First-principles data

compound, space group, system, method, remark, result, expt.
rhombohedral Mg2IrAl3, R-3m, -, DFT (PBEsol), -, phonon-limited resistivity at 300 K 23.0 μΩ cm, -
rhombohedral LaNiAuGa, R3m, -, r2SCAN+rVV10, -, density of states within about 0.2 eV of the Fermi level 0.585 states/eV per atom; mean Fermi velocity 4.804 10⁵ m/s, -
monoclinic OsTlOCl4, C2/m, (100)-plane biaxial strain: +2%, rVV10, without LO-TO splitting, top optical phonon 612 cm-1, -
orthorhombic Ga3AlAs2Bi2, Cmm2, -, DFT (PBEsol), -, volume 27.0 Å³/atom, -
InB3N4, Cm, +0.5% biaxial strain in the (001) plane, DFT (r2SCAN), -, volume 8.7 Å³/atom, -
hexagonal strontium sulfide, P63/mmc, -, PET-OMAD-S+D3(BJ) (machine-learned potential), -, mean lattice thermal conductivity at 300 K 9.008 W/(m K); lattice thermal conductivity across the c axis at 300 K 9.451 W/(m K); lattice thermal conductivity along the c axis at 300 K 8.120 W/(m K); mean lattice thermal conductivity at 300 K with a single isotope of each element 9.063 W/(m K), -
NaHfS2, R-3m, -, DFT (r2SCAN), -, energy of formation -1.70 eV/atom, -
tetragonal Ca2Ag2SeTeF2, P4mm, -, rSCAN, doubtful: it includes the strain energy of another functional's geometry, energy of formation -2.12 eV/atom, -
tetragonal Hf4PtCo, P4/mmm, -, DFT (PBEsol), -, calculated band gap 0.00 eV, -
tetragonal Ba2Sr2Zn, P4/mmm, -, DFT (PBEsol), without LO-TO splitting, top optical phonon 145 cm-1, -
Zn4SSe3, P3m1, -1.5% biaxial strain in the (0001) plane, DFT (r2SCAN), -, strain normal to the (0001) plane 0.886 %, -
trigonal GaAlBAs3, P3m1, (0001)-plane biaxial strain: +1.5%, SOGGA11, -, volume 20.1 Å³/atom, -
rhombohedral Ga3Al2P2Sb3, R3m, under +2.25% shear between [11-20] and [1-100], DFT (r2SCAN), -, lowest optical phonon at the zone centre (negative if imaginary) 37.68 cm⁻¹, -
RhPtAl2, Cmmm, -, DFT (PBEsol), -, energy of formation -1.01 eV/atom, -
tetragonal Rh2PdAuNi4Ge4, I4mm, (001)-plane biaxial strain: +1.6%, hybrid DFT (HSE06), -, "density of states within about 0.4 eV of the Fermi level 0.203 states/eV per atom; energy relative to the unstrained cell 5.760 meV/atom; mean in-plane stress, positive in tension 4.136 GPa", -
In3Ga3As4P2, P3m1, -, DFT (PBEsol), -, volume 24.5 Å³/atom, -
Al2Cl2I3Br, P1, -, HSE06+D3(BJ), -, hole mass (harmonic mean over directions) 1.401 m_e; shear modulus (Hill average) 10.31 GPa; Young's modulus (Hill average) 26.32 GPa; highest zone-centre vibration of the computed cell 380.8 cm⁻¹; energy of mixing from AlClBr2 and AlClI2 in the P1 structure 9.864 meV/atom; Poisson's ratio (Hill average) 0.276, -
L12 Pt3In, Pm-3m, uniaxial strain ∥ [001]: +1.2%, hybrid DFT (HSE06), -, volume 16.1 Å³/atom, unstrained Pt3In (Pm-3m): volume 15.86 Å³/atom (diffraction)
cubic Rb3TeF, Pm-3m, (001)-plane biaxial strain: +1%, DFT (r2SCAN), -, volume 34.2 Å³/atom, -
monoclinic nickel diphosphide, -, -, DFT (PBEsol), -, volume 14.2 Å³/atom, volume 14.59 Å³/atom (diffraction)
orthorhombic HfCuGa, Immm, -, PET-OMAD-S (machine-learned potential), without LO-TO splitting, top optical phonon 259 cm-1, -
hexagonal Rb2NaP, P63/mmc, (0001)-plane biaxial strain: -0.75%, DFT (r2SCAN), -, lowest optical phonon at the zone centre (negative if imaginary) 50.94 cm⁻¹, -
tetragonal CsRbCd2As2, P4mm, -, MGGAC, -, mean electron mass 0.27 m_e, -
tetragonal iron mononitride, I4/mmm, -, HSE03, -, density of states within about 0.4 eV of the Fermi level 0.264 states/eV per atom; highest zone-centre vibration of the computed cell 533.0 cm⁻¹; largest spin moment on one atom 3.951 μB, -